{"compound": "MnSn", "space_group": "P6/mmm, #191", "method": "r2SCAN", "V/N [A^3/atom]": 20.1}
{"compound": "(112) HfVGe surface", "space_group": "I4/mmm, #139", "method": "r2SCAN", "work function [eV]": 4.33}
{"compound": "Cu₂CdSiSe₄", "space_group": "I-42m, #121", "method": "r2SCAN", "net magnetic moment μ [μB/atom]": 0.00}
{"compound": "Ta₄Nb₈O₂₈ClF₃", "space_group": "Cmmm, #65", "method": "HSE06", "V/N [A^3/atom]": 12.2}
{"compound": "GdBO₃", "space_group": "C2/c, #15", "method": "r2SCAN", "remark": "the magnetic order is undecided", "net magnetic moment μ [μB/atom]": 0.00, "observed": "saturation moment per atom = 1.32 μB (powder, 2 K, magnetisation saturated in 9 T)"}
{"compound": "hexagonal Tb(OH)₃", "method": "HSE06", "remark": "4f levels left out", "calculated band-gap energy [eV]": 5.49}
{"compound": "LuBi23Ge2O40", "space_group": "P1", "method": "r²SCANh", "V/N [A^3/atom]": 15.9}
{"compound": "(021) Hf₃Co surface", "space_group": "Cmcm, #63", "system": "non-spin-polarized", "method": "PBEsol", "surface energy γ [J/m^2]": 2.15}
{"compound": "Ba2YInSe5", "space_group": "Cmc21", "system": "(010) surface", "method": "r2SCAN", "ionization potential [eV]": 5.42}
{"compound": "wolframite InTaO₄", "system": "Cu at an interstitial site (Cuᵢ)", "method": "the study of a defect (r²SCAN, against HSE06's band edges, with one trapped carrier's self-interaction removed)", "ΔEf of the defect at midgap under optimal growth conditions for its formation [eV]": 1.86, "interstitial formation energy at mid-gap (elemental reference) [eV]": 1.86}
{"compound": "Tl3AgTe2", "space_group": "P21/c", "system": "(001) surface", "method": "r²SCAN+rVV10", "surface energy γ [J/m^2]": 0.39}
{"compound": "Ca2Nb2O7", "space_group": "P21/c", "method": "r2SCAN", "bulk modulus B [GPa]": 72}
{"compound": "ZrP₂Se₆", "space_group": "R3, #146", "method": "r²SCAN+rVV10", "mass density [g/cm³]": 4.25, "energy relative to competing phases [meV per atom]": -1, "cohesive energy per atom [eV per atom]": 3.84}
{"compound": "Ho3ScO6", "space_group": "R-3", "method": "r2SCAN", "bulk modulus B [GPa]": 164}
{"compound": "SrNb₂O₄", "space_group": "Pbcm, #57", "method": "r²SCAN+rVV10", "net magnetic moment μ [μB/atom]": 0.00}
{"compound": "Cd₇Si₈SbAs₄P₁₂", "space_group": "P1, #1", "method": "r²SCANh", "calculated band-gap energy [eV]": 0.00}
{"compound": "CrCu₄₈Sn₁₅", "space_group": "Fmm2, #42", "method": "r2SCAN", "bulk modulus B [GPa]": 124}
{"compound": "(51-1) Ag₈Zn₂Ga surface", "space_group": "C2/m, #12", "method": "r2SCAN", "work function [eV]": 4.55}
{"compound": "strontianite (SrCO₃)", "system": "(201) face", "method": "r²SCAN+rVV10", "surface energy γ [J/m^2]": 0.73}
{"compound": "YInO3", "space_group": "Pnma", "method": "r²SCAN+rVV10", "shear modulus G [GPa]": 65, "tensile modulus [GPa]": 173}
{"compound": "NaSnSbTe₃", "space_group": "C2/m, #12", "method": "r²SCAN+rVV10", "E_f [eV per atom]": -0.44}
{"compound": "Fe2Co2Ge", "space_group": "R-3m", "method": "r2SCAN", "net magnetic moment μ [μB/atom]": 1.63}
{"compound": "La₅Mo₂O₁₂", "space_group": "C2/m, #12", "method": "r2SCAN", "calculated minimum direct band gap [eV]": 0.28}
{"compound": "(310) MgNi₄Zn₈ surface", "space_group": "I4/mmm, #139", "system": "non-spin-polarized", "method": "r2SCAN", "surface energy γ [J/m^2]": 1.51}
{"compound": "Ba₂GaHP₄O₁₄", "space_group": "P-1, #2", "method": "an estimate of Ce³⁺'s light (r²SCAN+U ΔSCF and a learned potential's force constants, scaled to measurement)", "estimated Ce³⁺ 5d→4f emission energy [eV]": 4.13}
{"compound": "Cu₂ZnSnTe₂Se₂", "space_group": "P1, #1", "method": "HSE06", "calculated minimum direct band gap [eV]": 0.76, "calculated band gap including spin-orbit coupling [eV]": 0.62}
{"compound": "La₃Ga₅O₁₂", "space_group": "Ia-3d, #230", "system": "Al at an interstitial site (Alᵢ)", "method": "a hydrogen-like model (on r²SCAN's band mass)", "remark": "a hydrogen-like estimate", "depth of the donor charge transition level from the CBM [eV]": 0.03}
{"compound": "Ag₂MgSiS₄", "space_group": "Pc, #7", "method": "r²SCAN+rVV10", "bulk modulus B [GPa]": 64}
{"compound": "HgCd3Pb2", "space_group": "R-3m", "method": "r2SCAN", "net magnetic moment μ [μB/atom]": 0.00}
{"compound": "PrB2O4Cl", "space_group": "P-1", "method": "an optimally tuned hybrid (PBE-based)", "remark": "4f levels left out", "calculated lowest direct band gap minus fundamental band gap from the optimally tuned hybrid [eV]": 0.01, "tuned percentage of short-range HF exchange [%]": 44.4, "second central moment of the Wannier function used in the tuning procedure [Å²]": 1.45}
{"compound": "HoZrN2", "space_group": "R-3m", "method": "r2SCAN", "remark": "4f moments left out", "net magnetic moment μ [μB/atom]": 0.00}
{"compound": "(110) LiGaO₂ surface", "space_group": "Pna2₁, #33", "method": "r2SCAN", "ionization potential [eV]": 5.16}